Calculated properties

CdIn2Se4 (space group I-42m), (101) surface, 5.2 Å film by HSE06@PBE → computed band-gap energy 2.16 eV [experimental value: bulk CdIn2Se4 (P-42m): band gap 1.55 eV (photocurrent spectral response in a photoelectrochemical cell)]
ordered Hg₀.₃₇₅Zn₀.₆₂₅S (space group Pm) by HSE06@PBE → computed band-gap energy 1.90 eV
InBr (space group Cmcm), sheet, 3 layers by PBE0@PBE → computed band-gap energy 2.39 eV [experimental value: InBr (Cmcm): band gap 2.13 eV (an indirect exciton gap, at 2 K, by wavelength-modulated absorption, on a single crystal)]
WMoO6 (space group Pmn21), sheet, 1 layer by DFT-r2SCAN → computed band-gap energy 1.54 eV
Mo₃ReS₅Te₂Se (space group Pm) by DFT-r2SCAN → computed band-gap energy 0.00 eV
Mg₂GeSiN₄ (space group P2₁) by HSE06@PBE → computed band-gap energy 4.90 eV
thorium germanate (ThGeO₄) (space group I4₁/amd) by DFT (LDA) → computed band-gap energy 3.92 eV
Hf₂CN(11-20) slab (space group R-3m), slab thickness = 4.8 Å by DFT-PBEsol → computed band-gap energy 0.00 eV